First-principles data

Task: estimate the GW (G0W0@HSE06) result for AlNi2Hf2As in I-42d, tetragonal.
Answer: computed E_gap 1.09 eV

Task: estimate the HSE result for PtWS4 in R-3m (on the lattice of PtWSe4).
Answer: computed E_gap 0.00 eV

Task: estimate the SCAN0 result for ordered Al0.5Ga0.5N in P3m1, trigonal.
Answer: computed E_gap 4.78 eV

Q: What does HSE give for ordered Hf1.5Ti1.5Ru2Ir in P4/mmm, tetragonal?
A: The computed E_gap is 0.00 eV.

Task: estimate the LAK result for Ni2Pd3RuSi3 in Amm2, orthorhombic.
Answer: computed E_gap 0.00 eV

Task: estimate the HSE result for Sn4Pt in Ccce, orthorhombic (+1% [100] uniaxial strain, lateral dimensions fixed).
Answer: computed E_gap 0.00 eV
In experiments on unstrained Sn4Pt (orthorhombic Sn4Pt type, Ccce), the band gap is 0 eV (metallic, no gap).

Q: What does DFT-LDA give for FeNi in P4/nmm, tetragonal?
A: The computed E_gap is 0.00 eV.

Task: estimate the HSE result for Ga2CdPtBa in I-4m2, tetragonal (uniaxial [110] strain of -2.25%).
Answer: computed E_gap 0.00 eV

Task: estimate the LAK result for Nb2BiKO6 in I-42m, tetragonal.
Answer: computed E_gap 0.00 eV

Task: estimate the HSE result for PtRb2C6N6 in P-31m, trigonal.
Answer: computed E_gap 7.31 eV

Task: estimate the GGA-PBEsol result for ordered MgHf0.5Zr0.5RhGa in Fmm2, orthorhombic.
Answer: computed E_gap 0.00 eV

Q: What does optPBE-vdW give for Pt3Co3ReMn2V3 in P-1, triclinic ((100) in-plane biaxial strain of +1.5%) (remark: doubtful)?
A: The computed E_gap is 0.00 eV.

Q: What does HISS give for In3As2Sb in Immm?
A: The computed E_gap is 0.00 eV.

Q: What does GGA-PBEsol give for AlAg2BSe4 in I-4, tetragonal?
A: The computed E_gap is 1.25 eV.

Q: What does TM give for Ga6PdBa in P4/mmm, tetragonal ((001)-plane biaxial strain: +2%, cell clamped out of plane)?
A: The computed E_gap is 0.00 eV.

Q: What does AM05 give for FePd2Ni in P2/m?
A: The computed E_gap is 0.00 eV.